Simulation summary

LiGa3 in Pm-3m (using the LiAl3 cell parameters) was studied in DFT (LDA), where its density of states within about 0.2 eV of the Fermi level equals 0.329 states/eV per atom. wurtzite AlSb in P63mc was studied in DFT (PBE), where its elastic constant C13 equals 23.03 GPa, its elastic constant C33 equals 105.1 GPa and its elastic constant C44 equals 23.17 GPa. In experiments on TaN (P-6m2), the bulk modulus is 369 GPa (powder, synchrotron XRD in a diamond anvil cell to 41 GPa). θ-TaN in P-6m2 was studied in PET-OMAD-S (machine-learned potential), where its bulk modulus equals 315 GPa. Experiment gives unstrained MgO (Fm-3m) a band gap of 7.7 eV (direct, optical). MgO in Fm-3m (-2.4% biaxial strain in the (111) plane) was studied in HSE06@PBE, where its theoretical smallest direct gap equals 6.569 eV. In experiments on CdTe (F-43m), the highest zone-centre phonon is 141 cm⁻¹ (Raman scattering). Within DFT (PBE), wurtzite CdTe (remark: without LO-TO splitting) is found to have a highest zone-center phonon of 134 cm⁻¹. ordered Ge0.4Si0.6 in Cm (-1% (010) biaxial strain) was studied in DFT (PBEsol), where its volume equals 20.9 Å³ per atom. Within SevenNet-l3i5+D3(BJ) (machine-learned potential), SbY3O6 in R3 is found to have a lowest optical phonon at the zone centre (negative if imaginary) of 95.84 cm⁻¹. ScGaY2N4 in P-42m was studied in DFT (PBEsol), where its hole mass (harmonic mean over directions) equals 1.353 m_e, its shear modulus (Hill average) equals 32.33 GPa, its Young's modulus (Hill average) equals 89.65 GPa, its elastic constant C11 equals 174.2 GPa and its elastic constant C12 equals 114.9 GPa. An isolated sheet of Bi2Se3 was studied in PET-MAD-S 1.6 (machine-learned potential) (remark: without LO-TO splitting), where its highest zone-center phonon equals 183 cm⁻¹. Within DFT (PBE), LiAuO in Fddd (uniaxial [100] strain of -2.25%) is found to have a volume of 13.3 Å³ per atom. TaGe in Pm was studied in DFT (PBEsol), where its mean distance from the Ta site to its 4 nearest neighbours equals 2.735 Å. Within PBE+D3(BJ), PdTeSe in P3m1 is found to have a formation energy of -0.33 eV per atom.